| formula | symmetry | case | theory | remark | theoretical energy gap [eV] | measured |
|---|---|---|---|---|---|---|
| orthorhombic GeS | - | based on the r²SCAN-rVV10 crystal structure | LC-ωPBE | - | 5.97 | band gap 1.6 eV |
| MnNa2Ge2Se6 | I4/mcm | based on the r²SCAN-rVV10 crystal structure | CAM-B3LYP | - | 5.02 | optical gap 1.93 eV (an indirect gap, at an unstated temperature, by UV-vis-NIR spectroscopy) |
| tetragonal CsO2 | - | - | RPBE | - | 0.00 | - |
| Ta4Na2O11 | R-3c | - | optB88-vdW | - | 3.53 | band gap 4.3 eV (powder) |
| inverse spinel NiFe2O4 | Imma | - | B3LYP | - | 2.52 | - |
| SnCs2P2Se6 | P2_1/c | - | r2SCAN0 | - | 3.79 | band gap 2.06 eV (monoclinic) |
| tetragonal TlSe | I4/mcm | - | r2SCAN | - | 0.38 | band gap 0.74 eV (298 K) |
| InNd4SbS9 | P4_32_12 | r2SCAN-optimized structure | LC-ωPBE | 4f levels left out | 7.92 | InNd4SbS9 (tetragonal): band gap 2.12 eV |
| HgCs2Se2 | Pbam | based on the r²SCAN-rVV10 crystal structure | G0W0@HSE06 | - | 3.92 | optical gap 2.9 eV (powder, diffuse reflectance onset) |
| 1T-TiTe2 | P-3m1 | - | r2SCAN-L | - | 0.00 | band gap 0 eV (metallic, no gap) |
| cryolite (AlNa3F6) | - | - | BEEF-vdW | - | 6.89 | - |
| YCd4O10B3 | Cm | r2SCAN-optimized structure | HSE06 with spin-orbit coupling | - | 3.75 | - |
| B1 LiBr | - | r2SCAN-optimized structure | PBEsol-1/2 | - | 7.05 | band gap 7.6 eV (NaCl structure) |
| ThOTe | P4/nmm | - | r2SCANh | it relaxed far from the starting structure | 1.59 | optical gap 1.45 eV (at an unstated temperature, by optical absorption, on a single crystal) |
| alpha-GaAsO4 | - | - | B3LYP | - | 5.46 | - |
| Bi4Pd3Ce3 | I-43d | - | r2SCAN+D3 | - | 0.00 | - |